Calculated properties

Q: What does DFT (r2SCAN) give for LiSr₂Nb₃O₁₀ in C2?
A: The volume per atom is 13.4 Å³ per atom.

Q: What does DFT (r2SCAN) give for Sr₂Cu₃Sn₅ in Ibam?
A: The volume per atom is 23.7 Å³ per atom.

Task: estimate the DFT (r2SCAN) result for Zr3NiIrCuAl3 in P-6.
Answer: volume per atom 16.6 Å³ per atom

Task: estimate the DFT (r2SCAN) result for Pd₃Au₂Zn in Cmmm.
Answer: volume per atom 15.6 Å³ per atom

Q: What does r2SCAN+rVV10 give for PbLaAgTe₃ in P2₁/m?
A: The volume per atom is 32.3 Å³ per atom.

Task: estimate the DFT (r2SCAN) result for Zr3CuGa3 in C2/m.
Answer: volume per atom 18.0 Å³ per atom

Task: estimate the DFT (r2SCAN) result for La₂Co₃IrSi₄ in P4̄m2.
Answer: volume per atom 16.6 Å³ per atom

Q: What does DFT (r2SCAN) give for BaPdSi in P2₁3?
A: The volume per atom is 25.1 Å³ per atom.

Q: What does DFT (r2SCAN) give for Ca₃Mg₇Cu₂ in R3̄m?
A: The volume per atom is 24.7 Å³ per atom.

Q: What does DFT (r2SCAN) give for Tb2RuGe2 in C2/m?
A: The volume per atom is 20.7 Å³ per atom.
In the lab, it shows a volume of 20.61 Å³/atom (diffraction).

Task: estimate the DFT (r2SCAN) result for Ba₃Zn₂Al₂ in Pbcm.
Answer: volume per atom 31.2 Å³ per atom

Task: estimate the DFT (r2SCAN) result for Na₂Cu₂Zr₃S₈ in C2/m.
Answer: volume per atom 20.6 Å³ per atom

Q: What does DFT (r2SCAN) give for BiOSe in I4/mmm?
A: The volume per atom is 20.7 Å³ per atom.

Task: estimate the DFT (r2SCAN) result for CaCoZn11 in C2/m.
Answer: volume per atom 15.0 Å³ per atom

Q: What does r2SCAN+rVV10 give for Cs₂KZrCl₆ in Fm3̄m?
A: The volume per atom is 32.5 Å³ per atom.

Task: estimate the DFT (r2SCAN) result for Mg₂CuZn₃ in R3̄m.
Answer: volume per atom 15.4 Å³ per atom